First-principles data

MACE-MPA-0 (machine-learned potential) run on spinel ZnSc2S4 finished: V/N = 21.0 Å³ per atom
DFT-PBEsol run on Sc2AlInN4 (#25), ε_biax = -2.4% in the (001) plane finished: V/N = 10.5 Å³ per atom
WC run on Ba2ZrSnO6 (#123) finished: theoretical VBM–CBM gap = 3.28 eV; vs measured: BaZr0.5Sn0.5O3 (alloy, Pm-3m): band gap = 4.2 eV (UV-vis diffuse reflectance at room temperature)
DFT-HSE06 run on SnSi7 (#215) finished: theoretical VBM–CBM gap = 0.87 eV
DFT-PBEsol run on Li4InVO6 (#8), ε_biax = +0.5% in the (001) plane finished: theoretical VBM–CBM gap = 2.60 eV
MACE-MPA-0+D3(BJ) (machine-learned potential) run on AuAgO8Br2 (#160) finished: formation enthalpy = 0.29 eV atom⁻¹
HSE06@PBE run on beta-gallium oxide, +4.5% axial strain in the [100] direction finished: theoretical Eg^dir = 3.821 eV; vs measured: unstrained Ga2O3 (β, monoclinic, C2/m): smallest direct gap = 4.76 eV
DFT-PBEsol run on SnO2 (tin dioxide) (#122) finished: wavenumber of the lowest-lying optical phonon at the Brillouin zone centre (negative if imaginary) = 109.5 cm⁻¹, direction-averaged optical dielectric constant = 3.028, static refractive index n(0) averaged over directions = 1.740, ne − no = 0.000; vs measured: SnO2 (P42/mnm): refractive index = 1.997 (at 589 nm); SnO2 (cassiterite (tetragonal), P42/mnm): size of the birefringence = 0.096; SnO2 (rutile, P42/mnm): electronic permittivity = 4 (directional average)
PET-OMAD-S+D3(BJ) (machine-learned potential) run on In4Se3S (P3m1) finished: wavenumber of the lowest-lying optical phonon at the Brillouin zone centre (negative if imaginary) = 25.02 cm⁻¹
DFT-r2SCAN run on SnBiSbTe4, nanosheet, +2% in-plane biaxial strain finished: EA = 4.48 eV
DFT-PBEsol run on BVO4 (#65), at 15 GPa finished: unit-cell edge length a = 5.824 Å, lattice parameter b = 6.095 Å, lattice parameter c = 2.534 Å, density = 4.643 g cm⁻³, mean distance to the closest neighbouring atom = 1.708 Å
DFT-PBE run on CdAg2Ge (Fm-3m) finished: density = 8.594 g cm⁻³, mean distance to the closest neighbouring atom = 2.930 Å, unit-cell edge length a = 6.766 Å, average nearest-neighbor distance at the 8-coordinate Cd site = 2.930 Å
HSE06@PBE run on Cd2ZnS2Se (#156), +2.25% biaxial strain in (0001), no Poisson relaxation finished: theoretical Eg^dir = 1.567 eV
PET-OMat-S (machine-learned potential) run on SrCaCu2O4 (#123), ε_biax = -3% in the (110) plane finished: total energy per atom referenced to zero strain = 18.58 meV/atom, mean biaxial stress (tension positive) = -8.128 GPa
AM05+SOC run on MoRu2Al (#225), with the lattice vectors of NbRu2Al finished: density of states N(E) averaged over approximately EF ± 0.2 eV = 0.968 states/eV per atom, Fermi-surface average of vF = 2.351 10⁵ m/s
optB88-vdW run on wurtzite lithium iodide finished: V/N = 32.5 Å³ per atom; vs measured: LiI (Fm-3m): volume = 27.00 Å³/atom (diffraction)
DFT-PBE run on sudburyite (palladium antimonide) finished: V/N = 21.2 Å³ per atom; vs measured: volume = 20.10 Å³/atom (diffraction)
HSE06@PBE run on Sb2Te3 (antimony telluride), nanosheet, uniaxial strain εyy = +1%, y in-plane and ⊥ shortest lattice vector finished: theoretical VBM–CBM gap = 1.14 eV
DFT-r2SCAN run on Ba2TiZrO6 (#123), -1% axial strain in the [100] direction (remark: doubtful) finished: orientationally averaged effective hole mass (harmonic average) = 1.315 m0
DFT-PBE run on TiNbC2 (#123) finished: wavenumber of the lowest-lying optical phonon at the Brillouin zone centre (negative if imaginary) = 255.9 cm⁻¹
DFT-r2SCAN run on Cs6FeGe2O8 (#2) finished: total magnetic moment per atom = 0.23 μB/atom
HSE06@PBE run on SnSSe (#164), ε_biax = +1% in the (0001) plane finished: theoretical Eg^dir = 1.695 eV
PBE+U run on Nb2CrO6 (#136) finished: maximum spin magnetic moment on a single atom = 3.170 μB
SevenNet-0 (machine-learned potential) run on hcp Fe (P63/mmc), +0.75% biaxial strain in the (10-10) plane finished: V/N = 10.3 Å³ per atom; vs measured: unstrained Fe (Im-3m): volume = 11.78 Å³/atom (298 K, diffraction)